First-principles data

ReFe3, (0001) film, about 10 Å thick ({0001} on the underlying hexagonal axes) by GGA-PBEsol (remark: doubtful) → lattice constant a 5.028 Å, mean distance to the nearest neighbour 2.411 Å, height between the outermost atoms 7.891 Å
As1 In4 P1 Sb2 [P-42m] by GGA-PBE → highest zone-centre vibration of the computed cell 261.7 cm⁻¹, energy of mixing from In4Sb3As and In4AsP3 in the P-43m structure 25.18 meV/atom
As2 Ga1 In2 Sb1 [Imm2], (1 0 0) surface plane, 6.5 Å film by vdW-DF2 → ionization energy 4.98 eV
Sb2 Se1 Sn2 Te4 [Cm] by GGA-PBEsol → formation energy -0.18 eV/atom
Al3 Co1 Ta1 Ti1 [Amm2], (0 1 0) surface plane, 7.3 Å film by LDA → density of states within about 0.2 eV of the Fermi level 0.726 states/eV per atom
Al2 N3 Sc1 [P63mc], C_N defect (next to 3 Al and 1 Sc), 4.17% C by PBE0 → calculated gap between filled and empty levels 2.558 eV, net spin moment of the cell 1 μB, largest spin moment on one atom 0.352 μB
Na1 Sb1 [P21/c], O_i^0 defect, 32-atom cell, Sb-rich by r2SCAN+D4 (remark: doubtful: it includes the strain energy of another functional's geometry) → formation energy -2.26 eV
Mo1 Si6 W2, slab model of the (100) surface, about 12 Å thick ({112} on the underlying tetragonal axes), with Al for the outermost Si by GGA-PBEsol → mean distance to the nearest neighbour 2.544 Å, height between the outermost atoms 11.29 Å, distance from a replaced site to the nearest atom of the rest of the film 2.641 Å
marcasite-type RuP2 [Pnnm] by GGA-PBEsol → volume 14.3 Å³/atom; vs measured: volume = 14.42 Å³/atom (diffraction)
fcc Ca, (1 1 0) surface plane, 11.7 Å film by PBE+D3(BJ) → density of states within about 0.2 eV of the Fermi level 1.465 states/eV per atom
As1 In3 P1 Sb1 [Pm], As_In^0 defect (site 1 of 6), 24-atom cell by GGA-PBE → mean outward shift of the defect site's first shell of neighbours -0.023 Å, largest shift of a host atom 0.087 Å
Cs3 O8 Ta1 [I-42m] by r²SCAN → formation energy -1.58 eV/atom
Hf1 Se4 Zr1 [P21/m] by PBE+D3(BJ) → mean spacing of the layers 6.051 Å
α-BiFeO3, Pb_Bi defect, 1 in 6 by WC (remark: doubtful: it includes the strain energy of another functional's geometry) → substitution energy 0.67 eV
C3 Ta1 V2 [P-62c] by GGA-PBEsol → density 8.885 g/cm³, mean distance to the nearest neighbour 2.142 Å, lattice constant a 5.019 Å, lattice constant c 5.464 Å, mean distance from Ta to its 6 nearest neighbours 2.178 Å
Cd3Hg3Se2STe3 [Cm], neutral Te-on-Hg antisite (site 2 of 2), 36-atom cell by BLYP (remark: doubtful) → net spin moment of the cell 0.136 μB, largest spin moment on one atom 0.033 μB
CeSn3 [Pm-3m] by r2SCAN+D3(BJ) → calculated band gap 0.00 eV; vs measured: band gap = 0 eV (AuCu3 type, a metal, no gap)
MgSnSb2 [R3m], neutral Mg vacancy, 28-atom cell, from the pure elements by LDA (remark: doubtful: it includes the strain energy of another functional's geometry) → formation energy 1.77 eV
Ca6N2BiSb [Fm-3m] by PET-OMAD-S+D3(BJ) (machine-learned potential) → volume 21.4 Å³/atom
InGa2N3 [P63/mcm] by MACE-MPA-0 (machine-learned potential) (remark: doubtful: it includes the strain energy of another functional's geometry) → formation energy 0.05 eV/atom
Ga1 In1 P2 [P3m1], V_Ga^0 defect (site 2 of 3), 36-atom cell by GGA-PBE → mean outward shift of the defect site's first shell of neighbours -0.016 Å, largest shift of a host atom 0.175 Å
N2 Ti1 Zr1 [R-3m], Pb_Ti defect, 1 in 7 by GGA-PBEsol → density of states within about 0.4 eV of the Fermi level 0.366 states/eV per atom
Ca1 Mg3 O8 [R-3], Ca_Mg^0 defect, 24-atom cell, from the pure elements by GGA-PBE (remark: doubtful: it includes the strain energy of another functional's geometry) → formation energy 0.39 eV
B6 Y1 [Pm-3m] by optB88-vdW → density of states within about 0.4 eV of the Fermi level 0.123 states/eV per atom
GeSiO4 [Cmmm], neutral Ge vacancy, 24-atom cell, from the pure elements by MACE-MPA-0 (machine-learned potential) → formation energy 10.10 eV
As2 In3 N1 [I-4m2], (1 0 0) surface plane, 8.1 Å film by HSEsol (remark: doubtful: the step to a band edge, which was taken from another method's bands, may not hold here) → calculated band gap 0.00 eV
Hf2ZrS3Se3 [P3m1], neutral Zr-on-Hf antisite (site 1 of 2), 36-atom cell, from the pure elements by optB88-vdW (remark: doubtful: it includes the strain energy of another functional's geometry) → formation energy 0.13 eV
As3 Ga4 In1 Sb2 [Imm2], (0 1 0) surface plane, 8.5 Å film by PBE+D3(BJ) → ionization energy 4.50 eV
Cu1 S1 [P42/mmc], Ag_Cu defect, 1 in 16 by SevenNet-0 (machine-learned potential) → substitution energy 0.32 eV
PdAsSe [P213] by r²SCAN → calculated band gap 0.00 eV
α-Ta5Si3 [I4/mcm], Nb_Ta defect (4-fold site), 5% Nb by LDA → density of states within about 0.4 eV of the Fermi level 0.360 states/eV per atom
Ge4 Mo1 Si4 Ta3 [I4mm] by MACE-MPA-0 (machine-learned potential) → volume 15.1 Å³/atom